Computed values

According to the RPA on formation and cohesion (on r²SCAN's orbitals), YMnNi4 (F-43m) (remark: from α-Mn) has a formation energy by the RPA of -0.338 eV per atom.
At the the RPA on formation and cohesion (on r²SCAN's orbitals) level, MgCu4In (F-43m) (remark: from fcc In) shows a formation energy by the RPA of -0.128 eV per atom.
At the the RPA on formation and cohesion (on r²SCAN's orbitals) level, YPt₂B (P6₂22) shows a formation energy by the RPA of -1.04 eV per atom and a cohesive energy by the RPA of 6.30 eV per atom.
At the the RPA on formation and cohesion (on r²SCAN's orbitals) level, HfTiRu₂ (Fm3̄m) (remark: from hcp Ti) shows a formation energy by the RPA of -0.779 eV per atom.
According to the RPA on formation and cohesion (on r²SCAN's orbitals), Ti₃Os (Immm) (remark: from hcp Ti) has a formation energy by the RPA of -0.358 eV per atom.
According to the RPA on formation and cohesion (on r²SCAN's orbitals), Sr₃CaSi₄O₁₂ (C2) has a formation energy by the RPA of -3.23 eV per atom and a cohesive energy by the RPA of 5.90 eV per atom.
At the the RPA on formation and cohesion (on r²SCAN's orbitals) level, Cr5Ga (P-3m1) shows a formation energy by the RPA of -0.038 eV per atom and a cohesive energy by the RPA of 3.51 eV per atom.
Measurements on ZrS2 (P-3m1) find a formation enthalpy of -577.39 kJ/mol (α, 298 K). According to the RPA on formation and cohesion (on r²SCAN's orbitals), 1T-zirconium disulfide (remark: from hcp Zr) has a formation energy by the RPA of -1.73 eV per atom.
According to the RPA on formation and cohesion (on r²SCAN's orbitals), LiAlGeS₄ (I4̄) has a formation energy by the RPA of -1.05 eV per atom and a cohesive energy by the RPA of 3.83 eV per atom.
At the the RPA on formation and cohesion (on r²SCAN's orbitals) level, zinc blende boron arsenide (remark: from grey As) shows a formation energy by the RPA of -0.16 eV per atom.
In experiments on SrCN2 (phase not stated), the formation enthalpy is -72.5 kcal/mol (298 K). At the the RPA on formation and cohesion (on r²SCAN's orbitals) level, beta-strontium cyanamide shows a formation energy by the RPA of -0.88 eV per atom and a cohesive energy by the RPA of 5.42 eV per atom.
At the the RPA on formation and cohesion (on r²SCAN's orbitals) level, PrPtBi (F4̄3m) shows a formation energy by the RPA of -1.06 eV per atom.
According to the RPA on formation and cohesion (on r²SCAN's orbitals), Ba₂MgC₆O₆N₆ (R3̄) has a formation energy by the RPA of -1.27 eV per atom and a cohesive energy by the RPA of 5.60 eV per atom.
In the lab, Si2ON2 (Cmc21) shows a formation enthalpy of -888 kJ/mol, or -1.84 eV/atom (powder, 298.15 K, Knudsen-cell mass spectrometry). At the the RPA on formation and cohesion (on r²SCAN's orbitals) level, Si2ON2 (Cmc21) shows a formation energy by the RPA of -1.77 eV per atom and a cohesive energy by the RPA of 5.96 eV per atom.
Experimentally, SnSe (Pnma) has a formation enthalpy of -88.7 kJ/mol (298.15 K). At the the RPA on formation and cohesion (on r²SCAN's orbitals) level, rock salt tin selenide (remark: from white Sn) shows a formation energy by the RPA of -0.449 eV per atom.
According to the RPA on formation and cohesion (on r²SCAN's orbitals), Ti₂AlB₆ (P6/mmm) (remark: from hcp Ti) has a formation energy by the RPA of -0.685 eV per atom.